Simulation summary

InSc₂N₃(10-10) slab [P-3m1], slab thickness = 8.4 Å by GGA-PBE → ionization potential 3.7 eV
In6TeS2Se3, sheet by HSE06@PBE (remark: doubtful) → ionization potential 6.3 eV
β-SnTe(001) slab, slab thickness = 15.7 Å by HSE06 hybrid DFT (remark: doubtful: the k-points may have missed a band edge, or a crossing of bands) → ionization potential 4.3 eV
SiH [P-3m1], 2D sheet, 1-layer-thick film by DFT-LDA → ionization potential 5.2 eV
CdTe, thin film exposing the (110) face, thickness ≈ 14 Å by RPBE → ionization potential 5.2 eV
orthorhombic BaI₂(010) slab, slab thickness = 10.9 Å by r2SCAN meta-GGA → ionization potential 7.0 eV
zinc-blende GaSb [F-43m], (110) surface, 10.8 Å film by GGA-PBEsol → ionization potential 4.5 eV; vs measured: ionisation energy = 4.76 eV (single crystal, (110) face, photoelectric threshold)
alpha-quartz SiO₂(0001) slab [P3₂21], slab thickness = 11.0 Å by PBE+D3 → ionization potential 8.4 eV; vs measured: SiO2 (amorphous): ionisation energy = 9.4 eV
Ge₂N₂O, thin film exposing the (110) face, thickness ≈ 9 Å by HSEsol → ionization potential 7.8 eV
1T-HfS₂, 2D sheet, 1-layer-thick film by PBE+D3(BJ) → ionization potential 6.3 eV
AlInN₂(110) slab [I-42d], slab thickness = 5.0 Å by GGA-PBE → ionization potential 5.0 eV
AlB3N2P2 [Cm], (010) surface, 4.6 Å film by HSE06@PBE → ionization potential 5.9 eV
SnPbSe₂(11-20) slab [R-3m], slab thickness = 17.3 Å by GGA-PBE → ionization potential 4.5 eV
TiO₂(001) slab [Pnma], slab thickness = 9.0 Å by rSCAN → ionization potential 7.0 eV; vs measured: TiO2 (P42/mnm): ionisation energy = 7.36 eV (single crystal, (001) face, photoelectron spectroscopy)
HfSnO₄(100) slab [Cmmm], slab thickness = 13.5 Å by DFT-LDA → ionization potential 7.8 eV
GeBi₂Te₄ [R-3m], 2D sheet, 2 monolayers by r²SCAN+rVV10 → ionization potential 5.1 eV
GaAlNP [P3m1], (11-20) surface, 8.7 Å film by PBE+D3 → ionization potential 5.0 eV
MoWO₆ [Pm], 2D sheet, 1-layer-thick film by rev-vdW-DF2 (remark: doubtful) → ionization potential 8.4 eV
ZrO₂(010) slab [Pnma], slab thickness = 8.0 Å by r2SCAN meta-GGA → ionization potential 7.6 eV
H4NF [P63mc], (10-10) surface, 3.8 Å film by GGA-PBEsol → ionization potential 6.5 eV
In3AlGaN2As3 [Cm], (010) surface, 5.8 Å film by GGA-PBE → ionization potential 5.0 eV
Al₂PAs(11-20) slab [R3m], slab thickness = 6.0 Å by HSE06 hybrid DFT → ionization potential 5.9 eV
PbO, 2D sheet by RPBE → ionization potential 3.9 eV
Ga₂SeS [R3m], 2D sheet, 2 monolayers by PBE+D3(BJ) (remark: doubtful) → ionization potential 5.4 eV
AlGa₂As₃(010) slab [Imm2], slab thickness = 12.1 Å by HSE06@PBE → ionization potential 5.5 eV
Zn₄MgS₅(100) slab [I-4], slab thickness = 8.6 Å by PBEsol+D3 → ionization potential 5.9 eV
Sn₄S₇Se [Pm], 2D sheet, 1-layer-thick film by optB88-vdW (remark: doubtful) → ionization potential 6.7 eV
Ag₃KSe₂(100) slab [C2/m], slab thickness = 15.1 Å by GGA-PBE → ionization potential 4.1 eV
trirutile MgSb₂O₆(100) slab, slab thickness = 9.5 Å by GGA-PBE → ionization potential 8.1 eV
BiSbTe₃ [C2/m], 2D sheet, 1-layer-thick film by PBEsol+D3 → ionization potential 5.1 eV
zinc-blende CdSe [F-43m], (110) surface, 6.6 Å film by PBE+D3(BJ) → ionization potential 5.7 eV; vs measured: CdSe (wurtzite, P63mc): ionisation energy = 6.62 eV ((110) face, photothreshold)
Sn3S2Se4 [Cm], sheet, 1 layer by DFT-LDA (remark: doubtful) → ionization potential 6.0 eV